DFT results

compound  symmetry  system  functional  remark  result  experiment
orthorhombic Cd2TiO4  Pbam  -  r²SCAN  -  bulk modulus K 168 GPa  -
Sc4S  R-3m  (01-12) surface  r²SCAN+rVV10  -  surface energy per unit area 1.18 J/m2  -
Sr3(BO3)2  C2/m  -  r²SCAN  -  modulus of rigidity 33 GPa; elastic modulus (E) 89 GPa  -
NdCo2As2  I4/mmm  -  r²SCAN  4f moments left out; the magnetic order is undecided  magnetic moment per atom 0.37 Bohr magnetons per atom  -
Zn5In2S8  I-4m2  -  LDA  -  ionisation energy of a hydrogen-like donor 24.9 meV; aB* of a hydrogen-like donor 29.2 Å; static dielectric constant for point-charge screening 9.9  -
Ca2GaSbO6  P21/c  (110) surface  r²SCAN  -  surface energy per unit area 1.48 J/m2  -
trigonal Ti3MoAl2 (21-32) surface  P-3m1  -  r²SCAN  -  WF 3.83 eV  -
Mg2HgS3  Cmc21  -  r²SCAN  -  electronic dielectric permittivity εel (r2SCAN meta-GGA) 4.78  -
orthorhombic TaW  Cmmm  -  r²SCAN  -  mass density 18.05 g/cc; formation energy ΔEcp relative to the most competing phases 46 meV atom⁻¹; energy of cohesion 8.02 eV/atom; density of states at the Fermi level 0.76 per eV per atom  -
CdSeO3  Pnma  (010) surface  r²SCAN+rVV10  -  surface energy per unit area 0.67 J/m2  -
trigonal Sb3TeSe2 (0001) surface  P-3m1  -  r²SCAN+D4  -  WF 4.41 eV  -
trigonal NiZr2Te4  P-3m1  -  r²SCAN+rVV10  -  formation energy -0.78 eV/atom  -
tetragonal KAu4Sn2 (310) surface  I-4c2  -  r²SCAN  -  WF 3.82 eV  -
cubic LiBa4Ta3O12  Im-3m  -  r²SCAN  -  average volume per atom 13.9 Å³/atom  LiBa4Ta3O12 (P63mc): volume = 13.91 Å³/atom (diffraction)
monoclinic CoNi3Si4 (10-2) surface  P21/m  non-spin-polarized  r²SCAN  -  surface energy per unit area 2.18 J/m2  -
ZrCuSn  Pnma  (101) surface  r²SCAN  on (101), next to Cu, Sn and Zr  r2SCAN energy of H2 fragments coadsorbed on neighboring sites -1.28 eV  -